{"formula": "Ti3Ru", "sg": "Fm-3m", "xc": "BEEF-vdW", "volume per atom [A^3/atom]": 15.8}
{"formula": "BaSrCu3O5", "sg": "C2/m", "case": "C2/m order with 80% unlike pairs", "xc": "r2SCAN meta-GGA", "volume per atom [A^3/atom]": 14.1}
{"formula": "Sc2Ti2BiSb", "sg": "I4mm", "xc": "r2SCAN meta-GGA", "volume per atom [A^3/atom]": 21.5}
{"formula": "ZnPt4Ni2Pd2", "sg": "Imm2", "xc": "DFT (PBEsol)", "volume per atom [A^3/atom]": 13.7}
{"formula": "rock-salt YN", "sg": "Fm-3m", "xc": "DFT (PBEsol)", "volume per atom [A^3/atom]": 14.3, "observed": "volume 14.50 Å³/atom (diffraction)"}
{"formula": "Hf2MoSiC4", "sg": "P3m1", "case": "P3m1 order with 30% unlike pairs", "xc": "r2SCAN meta-GGA", "volume per atom [A^3/atom]": 13.7}
{"formula": "CoPd2PtTe6", "sg": "R-3", "case": "at 1 GPa", "xc": "r2SCAN+rVV10", "volume per atom [A^3/atom]": 22.5}
{"formula": "TaCr8", "sg": "I4/mmm", "xc": "DFT (PBEsol)", "volume per atom [A^3/atom]": 11.9}
{"formula": "Na3Mn2BiO6", "sg": "C2/m", "case": "at 5 GPa", "xc": "DFT (PBEsol)", "volume per atom [A^3/atom]": 11.6}
{"formula": "C14H14B2N2O12Pt", "sg": "P-1", "case": "at 6 GPa", "xc": "rVV10", "remark": "doubtful: the cell isn't fully relaxed", "volume per atom [A^3/atom]": 8.2, "observed": "C14H14B2N2O12Pt (P-1) at ambient pressure: volume 9.90 Å³/atom (173 K, diffraction)"}
{"formula": "ZrS", "sg": "P63/mmc", "xc": "DFT-LDA", "volume per atom [A^3/atom]": 16.8, "observed": "ZrS (P4/nmm): volume 19.88 Å³/atom (diffraction)"}
{"formula": "In3GaSe4", "sg": "R3m", "case": "+2% biaxial strain in the (0001) plane", "xc": "PET-MAD-S 1.6+D3(BJ) (machine-learned potential)", "volume per atom [A^3/atom]": 28.7}
{"formula": "21H-SiC", "sg": "P3m1", "case": "+3% biaxial strain in the (0001) plane", "xc": "PET-OMAD-S (machine-learned potential)", "volume per atom [A^3/atom]": 10.9, "observed": "unstrained SiC (R3m): volume 10.36 Å³/atom (diffraction)"}
{"formula": "Pd6CoPtNi4", "sg": "Amm2", "xc": "DFT (PBEsol)", "volume per atom [A^3/atom]": 13.0}
{"formula": "C2H6Br5SeTa", "sg": "Cmc21", "case": "at 2 GPa", "xc": "HSE06+D3(BJ)", "volume per atom [A^3/atom]": 17.1}
{"formula": "dicalcium cuprate (Ca2CuO3)", "sg": "Immm", "xc": "r2SCAN meta-GGA", "volume per atom [A^3/atom]": 12.4, "observed": "volume 12.56 Å³/atom (diffraction)"}
{"formula": "rhombohedral graphite (C)", "sg": "R-3m", "xc": "GFN1-xTB (tight binding)", "volume per atom [A^3/atom]": 8.6, "observed": "volume 8.74 Å³/atom (diffraction)"}
{"formula": "Hg3ZnTe4", "sg": "Amm2", "xc": "DFT (PBEsol)", "volume per atom [A^3/atom]": 32.7}
{"formula": "Mo3Au2", "sg": "I4/mmm", "xc": "DFT (PBEsol)", "volume per atom [A^3/atom]": 16.0}
{"formula": "Co4Cu3Ni", "sg": "Immm", "xc": "r2SCAN meta-GGA", "volume per atom [A^3/atom]": 11.1}
{"formula": "BiPb2NbO6", "sg": "Amm2", "xc": "DFT (PBEsol)", "volume per atom [A^3/atom]": 16.8}
{"formula": "Sm2CN2O2", "sg": "P-3m1", "xc": "PET-OMat-S (machine-learned potential)", "volume per atom [A^3/atom]": 15.2}
{"formula": "HfRuGe", "sg": "Pnma", "case": "-1% biaxial strain in the (100) plane", "xc": "r2SCAN meta-GGA", "volume per atom [A^3/atom]": 16.2}
{"formula": "GdY3Ga4O12", "sg": "Pm", "xc": "r2SCAN meta-GGA", "volume per atom [A^3/atom]": 11.0}